Within DFT (r2SCAN), rhombohedral lanthanum nickel manganite is found to have a maximum local moment m_max of 2.63 μ_B, a μ0M of 0.50 T and a magnetic energy difference ΔE = E_other − EFM (lowest-energy other order) of 28 meV per magnetic atom. In the lab, La2NiMnO6 (P21/c) shows a saturation moment per atom of 0.424 μB (polycrystal, magnetisation at 5 K and 5 T). In the lab, La2NiMnO6 (double perovskite) shows an ordered moment of 3 μB (ceramic, for Mn, neutron diffraction).